DFT results

We ran PBEsol+SOC on GdSi (No. 62) and found that its magnetic moment per atom is 3.60 Bohr magnetons per atom. When it is measured, the saturation moment per atom is 3.65 μB (single crystal, in a saturating field, 4.2 K, pulsed-field magnetization up to 40 T).

We ran rMS-RPBEl on DyCuOSe (No. 129) (remark: not the ground state) and found that its magnetic moment per atom is 1.24 Bohr magnetons per atom.

We ran DFT (PBEsol) on the KFeCl4(001) surface (No. 14) (d_slab = 14.6 Å) and found that its magnetic moment per atom is 0.83 Bohr magnetons per atom.

When BaSr2IrO6 (No. 12) is calculated with DFT (r2SCAN), the magnetic moment per atom is 0.30 Bohr magnetons per atom.

When the (10-10) surface of IrNi (R-3m) (3.8 Å film) is calculated with hybrid DFT (HSE06), the magnetic moment per atom is 1.03 Bohr magnetons per atom.

When SmTiGe (No. 139) is calculated with HISS, the magnetic moment per atom is 2.34 Bohr magnetons per atom.

We ran DFT (r2SCAN) on a (110) film of CrTi2Te4 (about 7 Å thick (on the ordered crystal's own axes), with Se for the outermost Te) and found that its magnetic moment per atom is 0.86 Bohr magnetons per atom.

We ran DFT (PBEsol) on the Zr5Fe4Rh(101) surface (No. 123) (d_slab = 12.4 Å) and found that its magnetic moment per atom is 0.31 Bohr magnetons per atom.